Task: estimate the r2SCAN+rVV10 result for Tl$_{4}$SiS$_{4}$ (space group Cc).
Answer: volume per atom 26.9 Å³ per atom

Task: estimate the r²SCAN result for AlBaSiH (space group P3m1).
Answer: volume per atom 21.2 Å³ per atom

Task: estimate the r²SCAN result for In$_{3}$Ni$_{2}$Li$_{3}$ (space group I-42d).
Answer: volume per atom 15.5 Å³ per atom

Task: estimate the r2SCAN+rVV10 result for ZnYPO (space group R-3m).
Answer: volume per atom 16.3 Å³ per atom

Task: estimate the r2SCAN+rVV10 result for ZnBaSiS$_{4}$ (space group I222).
Answer: volume per atom 24.7 Å³ per atom

Q: What does r2SCAN+U give for LiNbO3-type manganese titanate?
A: The volume per atom is 10.8 Å³ per atom.
When MnTiO3 (R-3) is measured, the volume is 10.89 Å³/atom (diffraction).

Q: What does r²SCAN give for ZrMnAs (space group Pnma)?
A: The volume per atom is 16.6 Å³ per atom.

Task: estimate the r2SCAN+rVV10 result for Na2PtI6 (space group R3).
Answer: volume per atom 35.0 Å³ per atom

Q: What does r²SCAN give for calcium sulfate (space group Cmcm)?
A: The volume per atom is 13.8 Å³ per atom.
As measured, it has a volume of 12.72 Å³/atom (diffraction).

Task: estimate the GGA-PBE result for antimony trioxide (space group F-43m).
Answer: volume per atom 15.4 Å³ per atom
When Sb2O3 (Fd-3m) is measured, the volume is 17.17 Å³/atom (diffraction).

Q: What does r²SCAN give for VCuO$_{3}$ (space group Cmcm)?
A: The volume per atom is 13.7 Å³ per atom.

Task: estimate the r2SCAN+U result for GaNiAcLaO$_{6}$ (space group Cm).
Answer: volume per atom 11.9 Å³ per atom

Task: estimate the r2SCAN+rVV10 result for AlH3TeO6 (space group P1).
Answer: volume per atom 9.5 Å³ per atom

Q: What does r2SCAN+rVV10 give for BaAg2SiTe4 (space group I222)?
A: The volume per atom is 31.4 Å³ per atom.

Task: estimate the r²SCAN result for UY$_{3}$N$_{4}$ (space group Pm-3m).
Answer: volume per atom 14.7 Å³ per atom

Q: What does GGA-PBE give for Be$_{2}$Co$_{4}$VSc (space group R-3m)?
A: The volume per atom is 11.1 Å³ per atom.

Task: estimate the r2SCAN+rVV10 result for LiDy3C (space group Pm-3m).
Answer: volume per atom 24.2 Å³ per atom

Q: What does r2SCAN+rVV10 give for AuCsAsSe$_{3}$ (space group C2/m)?
A: The volume per atom is 30.7 Å³ per atom.

Task: estimate the r2SCAN+rVV10 result for CeSnSe4 (space group Imm2).
Answer: volume per atom 28.1 Å³ per atom

Task: estimate the r²SCAN result for MgLi$_{2}$F$_{4}$ (space group R3m).
Answer: volume per atom 10.0 Å³ per atom

Task: estimate the GGA-PBE result for Ca2IrN3 (space group I4mm).
Answer: volume per atom 15.8 Å³ per atom

Task: estimate the r2SCANh result for CsNaMoO4 (space group Cc).
Answer: volume per atom 22.5 Å³ per atom

Q: What does GGA-PBE give for PtRb$_{2}$Te$_{2}$ (space group Immm)?
A: The volume per atom is 36.4 Å³ per atom.

Task: estimate the r²SCAN result for Fe$_{3}$KSiO$_{7}$ (space group P3).
Answer: volume per atom 12.5 Å³ per atom